Computed values

[HSE06] Mg2TaN3 in C2/c: formation enthalpy = -1.18 eV atom⁻¹
[r²SCAN] Zr4Fe2Pt2Sb3As in C2: formation enthalpy = -0.84 eV atom⁻¹
[LDA] CmPd3 in Pm-3m (remark: not the ground state; doubtful: it includes the strain energy of another functional's geometry): formation enthalpy = -0.78 eV atom⁻¹
[r2SCAN+D3(BJ)] Hf3Zr2SSe9 in Cm, sheet, 1 layer: formation enthalpy = -1.51 eV atom⁻¹
[HSE06] ScTa6Nb2 in Immm: formation enthalpy = 0.10 eV atom⁻¹
[r²SCAN] RaPtBr2Cl4 in C2: formation enthalpy = -1.40 eV atom⁻¹
[r2SCAN+rVV10] Ti6MoCo5 in Cmmm: formation enthalpy = -0.29 eV atom⁻¹
[r²SCAN] half-Heusler HfPtPb: formation enthalpy = -0.80 eV atom⁻¹
[r²SCAN] La8N2P4BiSb in Amm2 (remark: doubtful: it includes the strain energy of another functional's geometry): formation enthalpy = -1.63 eV atom⁻¹
[mBEEF] CaTlSbCl6 in P312 (remark: doubtful: it includes the strain energy of another functional's geometry): formation enthalpy = -1.63 eV atom⁻¹
[HSE06] MgCuP in P-62m (remark: doubtful: it includes the strain energy of another functional's geometry): formation enthalpy = -0.52 eV atom⁻¹
[vdW-DF] NaZr3O6 in Cm (remark: doubtful: it includes the strain energy of another functional's geometry): formation enthalpy = -3.22 eV atom⁻¹
[r²SCAN] Ta5Nb2C7 in R-3m: formation enthalpy = -0.73 eV atom⁻¹
[OFR2] KGa in Pnma (remark: doubtful: it includes the strain energy of another functional's geometry): formation enthalpy = -0.07 eV atom⁻¹
[r2SCAN+rVV10] MgCN2 (magnesium carbodiimide) in P63/mmc: formation enthalpy = -0.81 eV atom⁻¹ [experiment: MgCN2 (R-3m): formation enthalpy -61 kcal/mol (298 K)]
[rVV10] W2Mo2S3Te5 in P3m1: formation enthalpy = -0.32 eV atom⁻¹
[PBEsol] RbK2Tl3I6 in C2/m (remark: doubtful: it relaxed to a cell whose proportions differ from the given one's by over 8%): formation enthalpy = -1.18 eV atom⁻¹
[SevenNet-0 (machine-learned potential)] Sc6PtS2 in P-62m: formation enthalpy = -1.11 eV atom⁻¹
[GAM] MnPt5Ni6 in Cmmm (remark: doubtful: it includes the strain energy of another functional's geometry): formation enthalpy = -0.11 eV atom⁻¹
[LDA] CsBr3 (caesium tribromide) in Pnma (remark: doubtful: it includes the strain energy of another functional's geometry): formation enthalpy = -1.28 eV atom⁻¹ [experiment: formation enthalpy -432.6 kJ/mol (298.15 K, National Bureau of Standards evaluation of measurements)]
[HSE06] Ba3SrO8 in Immm: formation enthalpy = -1.90 eV atom⁻¹
[HSE06] MgYAu2Zn2 in P-3m1 (remark: doubtful: it includes the strain energy of another functional's geometry): formation enthalpy = -0.58 eV atom⁻¹
[PBEsol] MgCdHg2Se4 in I-42m: formation enthalpy = -0.54 eV atom⁻¹
[SevenNet-0 (machine-learned potential)] Rb3RhCl6 in P-3m1: formation enthalpy = -1.54 eV atom⁻¹
[r²SCAN] CoAsO4 in C2/m (remark: doubtful: it includes the strain energy of another functional's geometry): formation enthalpy = -1.29 eV atom⁻¹
[PBEsol] Hg3Te2S in C2: formation enthalpy = -0.10 eV atom⁻¹
[PET-OMAD-S+D3(BJ) (machine-learned potential)] HfPtS3Se in Pm, two-dimensional crystal, 1-layer: formation enthalpy = -0.83 eV atom⁻¹
[PET-MAD-S 1.6 (machine-learned potential)] La8Sb2SeS5 in Fmmm: formation enthalpy = -2.14 eV atom⁻¹
[optPBE-vdW] Hf4SnSe9Te in Cm, two-dimensional crystal, 1-layer (remark: doubtful: it includes the strain energy of another functional's geometry): formation enthalpy = -1.00 eV atom⁻¹
[PBEsol] CoMoAs2 in P63/mmc: formation enthalpy = -0.34 eV atom⁻¹
[SevenNet-l3i5 (machine-learned potential)] BaPtGa2 in R-3m: formation enthalpy = -0.73 eV atom⁻¹
[PBEsol] KScSe2 in P-3m1: formation enthalpy = -1.61 eV atom⁻¹